Computed values

With DFT (PBEsol), we obtain for trigonal ordered Ta₀.₅Nb₀.₅C (space group P3̄m1, No. 164) a density ρ of 10.69 g/cm³, an average nearest-neighbor distance ⟨d_NN⟩ of 2.258 Å, an a-axis length of 3.110 Å, a unit cell dimension c of 5.523 Å and an average of the 6 shortest interatomic distances from the Nb site of 2.280 Å.

With DFT (PBE), we obtain for orthorhombic ZrCaGe₂Si₂ (space group Imm2, No. 44) a density ρ of 4.514 g/cm³, an average nearest-neighbor distance ⟨d_NN⟩ of 2.597 Å, an a-axis length of 3.784 Å, a b-axis lattice constant of 3.815 Å, a unit cell dimension c of 16.95 Å and an average of the 16 shortest interatomic distances from the Ca site of 3.403 Å.

Calculations on tetragonal PtRu₄ (space group I4/mmm, No. 139) with DFT (PBE) yield a density ρ of 14.04 g/cm³, an average nearest-neighbor distance ⟨d_NN⟩ of 2.634 Å, an a-axis length of 2.710 Å, a unit cell dimension c of 19.31 Å and an average of the 12 shortest interatomic distances from the Pt site of 2.768 Å.

With DFT (PBEsol), we obtain for rock-salt ScSb a density ρ of 5.661 g/cm³, an average nearest-neighbor distance ⟨d_NN⟩ of 2.902 Å, an a-axis length of 5.805 Å and an average of the 6 shortest interatomic distances from the Sb site of 2.902 Å. In experiments on it, a = 5.852 Å (diffraction).

With DFT (PBEsol), we obtain for cubic SnK₄Te₄ (space group P4̄3m, No. 215) a density ρ of 3.589 g/cm³, an average nearest-neighbor distance ⟨d_NN⟩ of 3.055 Å, an a-axis length of 7.137 Å and an average distance from the Te site to its first coordination shell of 2.758 Å.

With rev-vdW-DF2, we obtain for rhombohedral FeBrI (space group R3m, No. 160) a density ρ of 5.352 g/cm³, an average nearest-neighbor distance ⟨d_NN⟩ of 2.684 Å, an a-axis length of 3.827 Å, a unit cell dimension c of 19.27 Å and an average of the 6 shortest interatomic distances from the Fe site of 2.706 Å.

Calculations on tetragonal AgAs₂ (space group I4/mcm, No. 140) with DFT (PBE) yield a density ρ of 7.125 g/cm³, an average nearest-neighbor distance ⟨d_NN⟩ of 2.552 Å, an a-axis length of 6.592 Å, a unit cell dimension c of 5.529 Å and a closest interatomic contact involving silver of 2.764 Å.

With DFT (PBEsol), we obtain for orthorhombic Al₅Rh (space group Amm2, No. 38) a density ρ of 4.358 g/cm³, an average nearest-neighbor distance ⟨d_NN⟩ of 2.663 Å, an a-axis length of 4.437 Å, a b-axis lattice constant of 2.958 Å, a unit cell dimension c of 13.81 Å and an average of the 12 shortest interatomic distances from the Rh site of 2.748 Å.

With rev-vdW-DF2, we obtain for orthorhombic PbO (space group Cmce, No. 64) a density ρ of 9.715 g/cm³, an average nearest-neighbor distance ⟨d_NN⟩ of 2.253 Å, an a-axis length of 4.935 Å, a b-axis lattice constant of 5.142 Å, a unit cell dimension c of 12.03 Å and an average of the 4 shortest interatomic distances from the Pb site of 2.423 Å. When PbO (phase not stated) is measured, the density is 9.53 g/cm³.

With r2SCAN meta-GGA, we obtain for tetragonal ZrHfSr₂O₆ (space group P4/mmm, No. 123) a density ρ of 6.363 g/cm³, an average nearest-neighbor distance ⟨d_NN⟩ of 2.233 Å, an a-axis length of 4.132 Å, a unit cell dimension c of 8.267 Å and an average of the 6 shortest interatomic distances from the Zr site of 2.070 Å.

With DFT (PBEsol), we obtain for KInP2S7 (space group C2) (-2.25% biaxial strain in the (001) plane) a density ρ of 2.712 g/cm³, an average nearest-neighbor distance ⟨d_NN⟩ of 2.196 Å and a relative change in the (001) interplanar spacing of 3.774 %. Experimentally, unstrained KInP2S7 (phase not stated) has a density of 2.686 g/cm³ (single crystal, calculated from X-ray cell).

With DFT (PBEsol), we obtain for CaBaTi2O6 (space group Pmm2) a density ρ of 5.017 g/cm³, an average nearest-neighbor distance ⟨d_NN⟩ of 2.024 Å, an a-axis length of 3.882 Å, a b-axis lattice constant of 7.755 Å and an average of the 4 shortest interatomic distances from the Ba site of 2.758 Å.

With DFT (PBE), we obtain for trigonal PbGe₇ (space group P3m1, No. 156) a density ρ of 5.690 g/cm³, an average nearest-neighbor distance ⟨d_NN⟩ of 2.535 Å, an a-axis length of 4.169 Å, a unit cell dimension c of 13.88 Å and an average of the 4 shortest interatomic distances from the Pb site of 2.701 Å.

Calculations on monoclinic Pd₃FeB₄ (space group Pm, No. 6) with DFT (PBEsol) yield a density ρ of 9.080 g/cm³, an average nearest-neighbor distance ⟨d_NN⟩ of 1.996 Å, an a-axis length of 4.191 Å, a b-axis lattice constant of 3.076 Å, a unit cell dimension c of 6.169 Å and a lattice angle β of the conventional cell of 105.9 °.

Calculations on rutile HfO₂ with DFT (PBEsol) yield a density ρ of 9.335 g/cm³, an average nearest-neighbor distance ⟨d_NN⟩ of 2.084 Å, an a-axis length of 4.830 Å, a unit cell dimension c of 3.210 Å and a closest interatomic contact involving hafnium of 2.084 Å. When HfO2 (phase not stated) is measured, the density is 10.2 g/cm³.

With r2SCAN meta-GGA, we obtain for Sn2Si (space group P3m1) a density ρ of 4.924 g/cm³, an average nearest-neighbor distance ⟨d_NN⟩ of 2.640 Å, an a-axis length of 4.382 Å, a unit cell dimension c of 10.77 Å and an average of the 4 shortest interatomic distances from the Sn site of 2.710 Å.